Computed values

When β-AgGaO2 is calculated with a photodiode's simulation (drift-diffusion, with HSE06's gap and AMSET on r2SCAN's bands), the photodiode 3 dB bandwidth is 4.79 GHz, the product of 3 dB bandwidth and QE is 4.79 GHz, the saturation photocurrent density is 179.6 A/cm² and the quantum efficiency under 355 nm illumination is 100 %.
When Mo2Be(332) (space group I4/mcm, no. 140) is calculated with r2SCAN, the surface energy per unit area is 3.3 J/m^2.
When NiPdSi2(011) (space group Pmc2_1, no. 26) (spin polarization neglected) is calculated with r2SCAN, the surface energy per unit area is 1.6 J/m^2.
When hexagonal MnPtGa (space group P63/mmc) is calculated with r2SCAN, the net magnetic moment μ is 1.4 μB per atom. In the lab, MnPtGa (P63/mmc) shows a saturation moment per atom of 1.05 μB (Ni2In type, powder, magnetometry).
We ran r2SCAN on Re12Fe17 (space group I-43m, no. 217) and found that its incompressibility is 225 GPa.
We ran r2SCAN+rVV10 on Li3Sn4Se8(01-15) (space group R-3m, no. 166) and found that its surface energy per unit area is 0.5 J/m^2.
We ran r2SCAN on GaAlAsP (space group R3m, no. 160) and found that its computed electronic band gap is 1.7 eV.
We ran r2SCAN on AlTi2O5(110) (space group Cmcm, no. 63) and found that its ionization potential (IP) is 3.9 eV.